First-principles data

- V3Cr2B6 [Cmmm, orthorhombic]: r²SCAN formation energy from the elements -0.70 eV per atom
- Ba3Hf2O7 [I4/mmm, tetragonal]: HSE formation energy from the elements -3.33 eV per atom
- TiTaO4 [I41md, tetragonal]: r²SCAN+U formation energy from the elements -3.24 eV per atom
- BaAg2O2 [I41/amd, tetragonal]: r²SCAN formation energy from the elements -1.28 eV per atom
- ordered CaSiAs0.5P1.5 [Cmm2, orthorhombic]: r²SCAN formation energy from the elements -0.48 eV per atom
- ZrPtSn [P-62m, hexagonal]: r²SCAN formation energy from the elements -0.89 eV per atom
- alpha-S [Fddd], no spin: r²SCAN+rVV10 formation energy from the elements 0.00 eV per atom; vs observed: S (β (monoclinic), P21/c): formation enthalpy = 0.3 kJ/mol
- rutile (TiO2): r²SCAN formation energy from the elements -3.33 eV per atom; vs observed: formation enthalpy = -3.261 eV/atom (298 K, CODATA review of thermochemical data)
- Ba3PdSb2 [Pnma, orthorhombic]: r²SCAN formation energy from the elements -1.17 eV per atom
- FeCo4 [I4/m, tetragonal]: r²SCAN formation energy from the elements -0.08 eV per atom
- BaLaAgS3 [Pnma, orthorhombic]: r²SCAN+rVV10 formation energy from the elements -1.96 eV per atom
- MnO2 [I4/m, tetragonal]: HSE formation energy from the elements -1.63 eV per atom; vs observed: MnO2 (TiO2 type): formation enthalpy = -520 kJ/mol, or -1.8 eV/atom
- pyrochlore Lu2Mn2O7: HSE formation energy from the elements -2.64 eV per atom
- BaSrAlSbO6 [F-43m, cubic]: r²SCAN formation energy from the elements -2.73 eV per atom
- Li2AgF5 [C2/m, monoclinic]: r²SCAN formation energy from the elements -2.10 eV per atom
- CuV3O8 [P-1, triclinic]: r²SCAN+U formation energy from the elements -2.09 eV per atom
- AlCrCl6 [C2, monoclinic]: r²SCAN formation energy from the elements -1.66 eV per atom
- ordered TiIn0.8Al0.2 [P4/mmm, tetragonal]: r²SCAN formation energy from the elements -0.29 eV per atom
- CaGd4O7 [P-1, triclinic]: r²SCAN formation energy from the elements -3.60 eV per atom
- Sm2Os2Al [Immm, orthorhombic]: r²SCAN formation energy from the elements -0.36 eV per atom
- LaMn2GeN [Cmcm, orthorhombic]: r²SCAN formation energy from the elements -0.89 eV per atom
- Gd3Ni8Sn4 [P63mc, hexagonal]: r²SCAN formation energy from the elements -0.44 eV per atom
- TlLa3O6 [Cmc21]: r²SCAN formation energy from the elements -2.98 eV per atom
- Sr2(O2)F2 [C2/m]: r²SCAN formation energy from the elements -3.16 eV per atom
- Y2ZnSi3 [Imm2, orthorhombic]: r²SCAN formation energy from the elements -0.72 eV per atom
- KDy2Cu3S5 [Cmcm]: r²SCAN+rVV10 formation energy from the elements -1.47 eV per atom
- HfSbTe [Immm, orthorhombic]: r²SCAN+rVV10 formation energy from the elements -0.76 eV per atom
- BaCu2Te2 [Pnma]: r²SCAN+rVV10 formation energy from the elements -0.87 eV per atom
- Mn5Co2 [C2/m, monoclinic]: r²SCAN formation energy from the elements -0.09 eV per atom
- Hf5Sn3 [P63/mcm, hexagonal]: r²SCAN formation energy from the elements -0.43 eV per atom
- Y12Co6Te [Im-3, cubic]: r²SCAN formation energy from the elements -0.21 eV per atom
- Ag2BeSnTe4 [I-4]: r²SCAN formation energy from the elements -0.24 eV per atom